We ran r2SCAN+rVV10 on NaLi5MgTe4 (Cmcm) and found that its total magnetic moment per atom is 0.00 μ_B/atom.
We ran HSE on hexagonal MgBe3S4 (P63mc) and found that its total magnetic moment per atom is 0.00 μ_B/atom.
We ran r²SCAN on InTaN2 (Pbca) and found that its total magnetic moment per atom is 0.00 μ_B/atom.
We ran r²SCAN on trigonal Cr3N4 (P-3m1) and found that its total magnetic moment per atom is 0.00 μ_B/atom.
We ran HSE on YSb3O6 (R-3) and found that its total magnetic moment per atom is 0.00 μ_B/atom.
We ran r²SCAN on cubic Mo26Sb (Im-3m) and found that its total magnetic moment per atom is 0.00 μ_B/atom.
When trigonal NaSc2B3 (P-3m1) is calculated with r2SCAN+rVV10, the total magnetic moment per atom is 0.00 μ_B/atom.
When trigonal Sc2TiGa (P-3m1) is calculated with r²SCAN (remark: the magnetic order is undecided), the total magnetic moment per atom is 0.24 μ_B/atom.
We ran r²SCAN on rhombohedral Cs2PbHf2O6 (R3) and found that its total magnetic moment per atom is 0.00 μ_B/atom.
We ran r²SCAN on hexagonal NbAs (P-6m2) and found that its total magnetic moment per atom is 0.00 μ_B/atom.
We ran BEEF-vdW on hexagonal CsIr2Al9 (P6/mmm) and found that its total magnetic moment per atom is 0.00 μ_B/atom.
When monoclinic Ag2CdSiTeS3 (Cm) is calculated with r2SCAN+rVV10, the total magnetic moment per atom is 0.00 μ_B/atom.
When orthorhombic Rb4SrLa2HfO8 (Cmce) is calculated with r2SCAN+rVV10, the total magnetic moment per atom is 0.00 μ_B/atom.
When tetragonal Sr2LaW2N6 (I4/mmm) is calculated with r²SCAN, the total magnetic moment per atom is 0.00 μ_B/atom.
We ran HSE on hexagonal K2NaAs (P63/mmc) and found that its total magnetic moment per atom is 0.00 μ_B/atom.
When tetragonal KTa8C8 (I4/mmm) is calculated with r²SCAN, the total magnetic moment per atom is 0.00 μ_B/atom.
When rhombohedral WSi2N4 (R3m) is calculated with r2SCAN+rVV10, the total magnetic moment per atom is 0.00 μ_B/atom.
When monoclinic KNbTe2 (P21/m) is calculated with r2SCAN+rVV10, the total magnetic moment per atom is 0.00 μ_B/atom.
When hexagonal GdNb4Se8 (P63/mmc) is calculated with r²SCAN (remark: the magnetic order is undecided), the total magnetic moment per atom is 0.60 μ_B/atom.
Experiment gives BaRuO3 (Pm-3m) a saturation moment per atom of 0.16 μB (3C cubic perovskite). When cubic perovskite BaRuO3 (Pm-3m) is calculated with r²SCAN, the total magnetic moment per atom is 0.44 μ_B/atom.
We ran r²SCAN on hexagonal Cu7GaAl6O14 (P63/m) and found that its total magnetic moment per atom is 0.00 μ_B/atom.
We ran r2SCAN+rVV10 on orthorhombic OsSbS (Fdd2) and found that its total magnetic moment per atom is 0.00 μ_B/atom.
We ran r2SCAN+rVV10 on SnSb2Te4 (R-3m) and found that its total magnetic moment per atom is 0.00 μ_B/atom.
When monoclinic ScTi8O6 (P2/m) is calculated with r²SCAN, the total magnetic moment per atom is 0.00 μ_B/atom.